We ran DFT (r2SCAN) on ZrRu4Si2 (Pnma) and found that its resistivity times mean free path along worst axis is 102 ×10⁻¹⁶ Ω m².
We ran r2SCAN+rVV10 on SrZnBi2 (I4/mmm) and found that its interband ε2 (3 eV) is 19 and its interband ε2 (5 eV) is 9.2.
We ran DFT (r2SCAN) on Ca3Au2 (P4/mbm) and found that its resistivity times mean free path along worst axis is 21.1 ×10⁻¹⁶ Ω m².
We ran DFT (r2SCAN) on Y3Cu8Zn3 (Immm) and found that its reflectance (450 nm) is 57 %, its reflectance (550 nm) is 64 %, its reflectance (633 nm) is 69 % and its reflectance (650 nm) is 71 %.
When PrPtAl (Pnma) is calculated with DFT (r2SCAN), the colour CIELAB (L*) is 78, the colour CIELAB (a*) is 0.00, the colour CIELAB (b*) is 5 and the colour CIELAB (C*) is 5.
When Sc2Co3Sn (P63/mmc) is calculated with DFT (r2SCAN), the net moment is 0.6 μB per atom.
We ran DFT (r2SCAN) on Ac2O2S (P-3m1) and found that its mean Bader charge (Ac) is 2.18 e, its mean Bader charge (O) is -1.46 e and its mean Bader charge (S) is -1.44 e.
When Sc3Sb2Se (Immm) is calculated with DFT (r2SCAN), the energy of formation is -1.4 eV per atom.
We ran DFT (r2SCAN) on LaPdAl3 (I4mm) and found that its bulk modulus is 90 GPa.
When C10H14Cl6N4Sn (P-1) is calculated with r2SCAN+rVV10, the volume is 12 Å³ per atom. As measured, it has a volume of 13.00 Å³/atom (293 K, diffraction).
We ran DFT (r2SCAN) on HgZrTeO6 (P-31c) and found that its mean Bader basin volume (Hg) is 18.7 Å³, its mean Bader basin volume (Zr) is 10.4 Å³, its mean Bader basin volume (Te) is 8.5 Å³ and its mean Bader basin volume (O) is 14.1 Å³.
When Sn4SbSeS2 (P2/m) is calculated with r2SCAN+rVV10, the interband ε2 (3 eV) is 19 and the interband ε2 (5 eV) is 4.9.